Simulation summary

N12 predicts that BaMg2As2 (P-3m1) (on the lattice of BaMg2P2) has a calculated band gap of 0.9 eV.
N12 predicts that Ni₂C (P-62m, No. 189) (lattice parameters set to Ni₂B values) has a calculated band gap of 0.0 eV.
PBEsol gives hafnium disulfide (HfS₂) (P2₁/c, No. 14) a calculated band gap of 0.7 eV. When HfS2 (1T octahedral layered, P-3m1) is measured, the band gap is 1.96 eV.
evGW0@PBEsol gives Zn₂SeTe (P3m1, No. 156) a calculated band gap of 1.5 eV. Experimentally, ZnSe0.5Te0.5 (alloy, F-43m) has a band gap of 2.3 eV.
r²SCAN+D3(BJ) predicts that HfTa₂Pt₂S₁₀ (C2/m, No. 12) has a calculated band gap of 0.0 eV.
CAM-B3LYP predicts that Pb₄S₂SeTe (C2/m, No. 12) has a calculated band gap of 3.3 eV.
vdW-DF-cx predicts that PdPtSi₂ (Pmn2₁, No. 31) (lattice parameters set to CoPtSi₂ values) has a calculated band gap of 0.0 eV.
r²SCAN+rVV10 gives AuCu2Al (Pmmm) (on the lattice of AuCu2Zn) a calculated band gap of 0.0 eV.
WC predicts that SrAg₂S₂ (I4₁/amd, No. 141) (+2% [110] uniaxial strain, lateral dimensions fixed) has a calculated band gap of 2.0 eV.
HSE06 gives ScY₄N₅ (I4/m, No. 87) a calculated band gap of 1.1 eV.
HSE06 gives yttrium oxyorthogermanate (Y₂GeO₅) (Cmc2₁, No. 36) ((001)-plane biaxial strain: +2%, cell clamped out of plane) a calculated band gap of 3.9 eV.
GW (G₀W₀@r²SCAN) predicts that Mg2HgZn3Se6 (P3m1) (on the lattice of Mg2HgZn3S6) has a calculated band gap of 1.9 eV.
TPSSh gives MgHg₃Se₃Te (P3m1, No. 156) a calculated band gap of 0.0 eV.
HSE06 gives Y₂SeS₂ (C2/c, No. 15) a calculated band gap of 2.3 eV.
LAK gives Mg₂Sc₆C (Fm-3m, No. 225) a calculated band gap of 0.0 eV.
rev-vdW-DF2 gives Ba₂LaRuO₆ (P-1, No. 2) (biaxial ε∥ = +1%, (100) plane) (remark: not the ground state; doubtful: the gap is so narrow that the bands may be crossed or inverted) a calculated band gap of 0.1 eV.